rhombohedral LuNiF6 in R-3 / TM / average DOS within approximately ±0.2 eV of the Fermi level: 0.506 states/eV per atom / spin polarization near the Fermi level: 100 % / maximum spin magnetic moment on a single atom: 0.915 μ_B
rhombohedral Sr2HgO3 in R-3m / PBEsol / long-wavelength refractive index n∞ averaged over polarisation directions: 2.003 / signed birefringence (nε − nω): 0.207
tetragonal ZnBe4SSe4 in I-4m2 / PET-MAD-S 1.6 (machine-learned potential) / volume per atom: 17.6 Å^3/atom
hexagonal YAuGe in P6_3mc / PBEsol / a: 4.413 Å / c: 7.217 Å / density: 9.782 g cm⁻³ / average nearest-neighbour interatomic distance: 2.727 Å; vs experiment: a = 4.406, c = 7.301 Å (single crystal, 295 K, single-crystal X-ray diffraction)
triclinic Nb2TiSnS8 in P-1, +3% uniaxial deformation along [001], cell otherwise fixed / r²SCAN+D3(BJ) / average nearest-neighbour interatomic distance: 2.471 Å / d_min(S–first shell): 2.449 Å / largest S–ligand distance in the first coordination shell: 2.597 Å
hexagonal AsSeCl in P6_3mc / r²SCAN+D3(BJ) / ΔHf: -0.43 eV atom⁻¹
rhombohedral Mg2Zn3Se3Te2 in R3m / r²SCAN (remark: without LO-TO splitting) / maximum zone-center phonon frequency (no LO-TO splitting): 320 1/cm
hexagonal TiSeTe in P6_3mc / rVV10 / softest optical mode frequency at q = 0 (negative if unstable): 15.17 1/cm
trigonal CaCd2As2 in P-3m1 / PBEsol / second-order elastic constant C33: 87.47 GPa / second-order elastic constant C44: 28.28 GPa / νH: 0.262 / longitudinal acoustic velocity (polycrystalline average): 4.104 km/s / speed of sound (shear waves, polycrystal): 2.331 km/s / θD^el: 269.4 K
triclinic SrAs2Se2S2 in P1 / MS-PBEl (remark: doubtful) / hole conductivity effective mass (directional harmonic mean): 1.563 m0
cubic Mo6AgNi in Pm-3 / MACE-MPA-0 (machine-learned potential) (remark: without LO-TO splitting) / maximum zone-center phonon frequency (no LO-TO splitting): 202 1/cm
Ca2AgMg in Amm2 / r²SCAN / bulk modulus K: 29 GPa